Computed values

Within GGA-PBE, HgCr2O4 [Fd-3m] is found to have a volume per atom of 12.0 Å3/atom. Experiment gives it a volume of 11.53 Å³/atom (293 K, diffraction). Within r²SCAN, Mn<sub>3</sub>TeO<sub>6</sub> (manganese orthotellurate) [P2<sub>1</sub>/c, no. 14] is found to have a formation energy from the elements of -1.66 eV/atom. Within GGA-PBE, delafossite CuAlO2 [R-3m] is found to have a volume per atom of 10.2 Å3/atom. When it is measured, the volume is 10.04 Å³/atom (diffraction). AgPbUCl<sub>6</sub> [P-3, no. 147] was studied in r²SCAN+rVV10, where its largest atomic magnetic moment equals 2.74 μ_B, its magnetisation μ<sub>0M</sub> equals 0.00 T and its energy gain of the FM state over the most stable alternative spin configuration equals -42 meV per magnetic atom. Within r²SCAN+U, CeU<sub>2</sub>O<sub>6</sub> [P-3m1, no. 164] is found to have a volume per atom of 13.6 Å3/atom. SiClF<sub>3</sub> (chlorotrifluorosilane) [R3m, no. 160] was studied in r²SCAN+D4, where its theoretical density equals 2.00 g/cm3 and its energy above the convex hull of competing phases equals 24 meV/atom. GdOF (gadolinium oxyfluoride) [Pm, no. 6] was studied in the learned potential PET-OMATPES, at its own relaxed structure and not DFT's, where its volume V after geometry optimisation with a machine-learned force field equals 21.57 Å3/atom. U5Ru6Ge6 [Im-3m] was studied in GGA-PBE, where its formation energy from the elements equals -0.31 eV/atom. Within GW (G0W0 from r²SCAN), Ruddlesden-Popper Ba2PbO4 [I4/mmm] (start: r²SCAN) is found to have a theoretical energy band gap of 2.64 eV. When it is measured, the optical gap is 1.45 eV (from a Tauc plot, at an unstated temperature, by diffuse reflectance, on a powder). Within HSE, SrYb3O4 [Pm-3m] is found to have a theoretical energy band gap of 1.04 eV. Within r²SCAN+D4, BiAsI4Cl2 [P-1] is found to have a theoretical density of 4.73 g/cm3 and an energy above the convex hull of competing phases of 36 meV/atom. Ti<sub>2</sub>CdN [P6<sub>3</sub>/mmc, no. 194] was studied in r²SCAN, where its volume per atom equals 14.3 Å3/atom. LiBaVO<sub>4</sub> [I-4, no. 82] was studied in HSE, where its theoretical minimum direct band gap equals 5.65 eV. Within GGA-PBE, Ta2Ir2B7 [P-6m2] (no spin) is found to have a theoretical density of 12.56 g/cm3, a cohesive energy per atom of 7.19 eV/atom and a D(E<sub>F</sub>) of 0.42 per eV per atom. Ag₂Mg₃Rh₂Sm [P4/mmm] was studied in r²SCAN, where its formation energy from the elements equals -0.41 eV/atom. Within r²SCANh, RbAs<sub>3</sub>O<sub>4</sub>Cl<sub>2</sub> [P1, no. 1] is found to have a net magnetization of 0.00 μB/atom.